V2AlC MAX phase, +1% uniaxial strain along [0001] | PET-OMat-S (machine-learned potential) | volume: 12.1 Å³/atom
K4SnO4 (potassium tin oxide) in P-1, -1.5% biaxial strain in the (001) plane | GGA-PBEsol | energy relative to the unstrained cell: 1.864 meV/atom | mean in-plane stress, positive in tension: -0.889 GPa
tetragonal BaTiO3 in P4mm, +0.75% biaxial strain in the (100) plane | GGA-PBEsol | lowest optical phonon at the zone centre (negative if imaginary): -153.0 cm⁻¹ | mean electronic relative permittivity: 6.202 | long-wavelength refractive index (mean over directions): 2.490 [experiment: unstrained BaTiO3 (P4mm): electronic permittivity 5.4, refractive index 2.4 (average)]
Sn2S3Se in P3m1, +1% biaxial strain in the (0001) plane | SevenNet-0+D3(BJ) (machine-learned potential) | energy relative to the unstrained cell: 1.647 meV/atom | mean in-plane stress, positive in tension: 1.147 GPa
Cs3Fe2F9 in P63/mmc | PBE+U | formation energy: -2.90 eV/atom
zinc-blende CuCl in F-43m, +2% uniaxial strain along [001], other dimensions held | GLLB-SC | calculated band gap: 2.55 eV [experiment: unstrained CuCl (F-43m): band gap 3.39 eV (2 K)]
cubic SrZrO3 | GGA-PBEsol | calculated smallest direct gap: 3.562 eV
Ru-Ni-Cu-Al compound RuNiCuAl3 in Cmcm | GGA-PBEsol | volume: 12.9 Å³/atom